Benchmark for YZn12 (I4/mmm)

Volume
- calculated, r2SCAN meta-GGA: 15.08 Å³/atom
- calculated, DFT (PBE): 15.73 Å³/atom
- calculated, r2SCAN+rVV10: 14.87 Å³/atom
- experiment: 15.73 Å³/atom (diffraction)